Calculations on ordered GaTe0.5S0.5 [R-3m] (-1% isotropic strain within the (10-10) plane) with PBEsol yield an atomic volume of 20.6 Å^3/atom.

Calculations on Fe3Co2Pt [Cmmm] with PBE yield an atomic volume of 12.4 Å^3/atom.

Calculations on Sr2NbZrO6 [P4/mmm] with PBEsol yield an atomic volume of 13.5 Å^3/atom.

With PBE+D3(BJ), we obtain for ordered MoS1.75Se0.25 [P3m1] (at a pressure of 3 GPa) an atomic volume of 16.7 Å^3/atom.

With PBE, we obtain for Sr2ZrTiO6 [I4/m] (+1.5% isotropic strain within the (110) plane) an atomic volume of 13.4 Å^3/atom.

With SevenNet-l3i5 (machine-learned potential), we obtain for cubic perovskite strontium cobaltate (-1% isotropic strain within the (111) plane) an atomic volume of 11.4 Å^3/atom. Measurements on unstrained SrCoO3 (Pm-3m) find a volume of 11.23 Å³/atom (diffraction).

With PBE, we obtain for CeZr [R-3m] an atomic volume of 25.4 Å^3/atom.

Calculations on NbRu4MoC6 [P-6m2] (+1.5% axial strain in the [0001] direction) with PBEsol yield an atomic volume of 10.0 Å^3/atom.

Calculations on orthorhombic GeS [Pnma] (+2.4% biaxial strain in the (100) plane) with rev-vdW-DF2 yield an atomic volume of 21.6 Å^3/atom. Experiment gives unstrained GeS (Pnma) a volume of 20.48 Å³/atom (diffraction).

Calculations on MnFe2Ga [I4/mmm] with MACE-MPA-0 (machine-learned potential) yield an atomic volume of 11.9 Å^3/atom.

Calculations on CaMg2Sb2 [P-3m1] with PET-OMAD-S+D3(BJ) (machine-learned potential) yield an atomic volume of 26.3 Å^3/atom. Experiment gives it a volume of 28.51 Å³/atom (diffraction).

Calculations on AlB5N6 [R32] (-2% biaxial strain in the (0001) plane) with PBE+D3(BJ) yield an atomic volume of 9.2 Å^3/atom.